Simulation summary

HSEsol gives MnCo2Sn [#123] a magnetic moment of 1.64 μB per atom. When MnCo2Sn (Fm-3m) is measured, the saturation moment per atom is 1.27 μB (saturation magnetisation).

PET-MAD-S 1.6 (machine-learned potential) gives PdPt [#12] a volume of 15.2 Å³ per atom.

r²SCAN+rVV10 gives WTaTe4 [#160] a density of states within about 0.2 eV of the Fermi level of 0.475 states/eV per atom.

PBEsol predicts that CuAgB2S4 [#82] (+2.4% biaxial strain parallel to (100), zero out-of-plane strain) has a calculated smallest direct gap of 2.000 eV.

PBEsol gives KBiTe2 [#166] a calculated band gap of 1.08 eV.

r2SCAN gives CaHfO3 [#161] a lowest optical phonon at the zone centre (negative if imaginary) of 160.8 cm⁻¹.

HISS+SOC predicts that In3GaAs3Sb [#6] (-1.5% uniaxial strain parallel to [001]) has a calculated smallest direct gap of 0.265 eV, an energy relative to the unstrained cell of 2.353 meV/atom and a uniaxial stress, positive in tension of -1.806 GPa.

HSE06 predicts that Li2Zn2PSb [#160] has a volume of 18.5 Å³ per atom.

OFR2 gives TaNb3Mo2C3 [P3m1] (remark: doubtful: it includes the strain energy of another functional's geometry) a formation energy of -0.48 eV per atom.

rev-vdW-DF2 predicts that Ir6Cd3AlGa2 [Cmmm] (remark: doubtful: it includes the strain energy of another functional's geometry) has an energy of mixing from Ir2CdAl and Ir2CdGa in the P4/mmm structure of 1.492 meV/atom.

r2SCAN predicts that Sn3GeSi6 [#160] has a formation energy of 0.15 eV per atom.

OFR2 predicts that Hg2SiGeP4 [I-4] has a calculated band gap of 0.73 eV.